formula  symmetry  case  expt.  method  computed band gap [eV]
ScInN2  P3m1, no. 156  -  -  DD-RSH-CAM  2.6
CdFe2SiP  I4mm, no. 107  -  -  PBEsol+DMFT  0.0
AgCNS  C2/c, no. 15  -  AgCNS (C2/c): band gap = 3.4 eV (powder, nanostructure, diffuse reflectance)  MN15  5.2
Ge2N2O  Cmc21, no. 36  +2% uniaxial strain along [010]  -  r²SCAN  3.4
TiRh2  Cmmm, no. 65  -0.5% biaxial strain in the (001) plane  -  HSE  0.0
MgCd3TeS2Se  Pm, no. 6  -  -  LDA  0.9
InGa3S4Te2  Cm  -  -  HSE  2.8
NaSrZnBi  Imm2, no. 44  -  -  GGA-PBEsol  0.2
Sn2ZrF8  C2/m  -2.4% biaxial strain in the (001) plane  -  rVV10  3.6
Ga5AlN4P2  P3m1, no. 156  -  -  HISS  0.0
Be2Si2PBi3  C2  -  -  GGA-PBEsol  0.2
InAl2P3  Imm2  -  -  M05  3.2
Al2BP3  I-4m2, no. 119  -  -  HSE  1.7
K3Ag3P2  R-3m, no. 166  -  -  HSE  1.8
Cd3HgS2Se2  R3m  -  -  HSE  1.1
GaIn4As3Bi2  R3m, no. 160  -  -  HSEsol  0.0
Hf3ZrS8  P-3m1, no. 164  -  -  DD-PBE0  1.7
PSI  C2/m, no. 12  -  -  r2SCAN+D3(BJ)  1.1
SrCdSn2O6  R3, no. 146  -  -  WC  1.7
Sb3InSe2S2Te2  Cm, no. 8  -  -  M05-2X  2.5
Ba3Sc2Cu2O5S2  I4/mmm, no. 139  -0.75% uniaxial strain along [001]  unstrained Ba3Sc2Cu2O5S2 (I4/mmm): band gap = 3.27 eV (powder, diffuse reflectance)  r²SCAN  2.0
Li5HF4  R-3m, no. 166  +1% biaxial strain in the (0001) plane  -  r2SCAN+rVV10  5.9
zinc silicon phosphide  Pna21, no. 33  -  ZnSiP2 (chalcopyrite, I-42d): band gap = 2.05 eV (single crystal, 298 K, approximate value)  AM05  1.5
Mg2In3AlO8  R-3m, no. 166  on the lattice of Cd2In3AlO8  -  HSE  3.3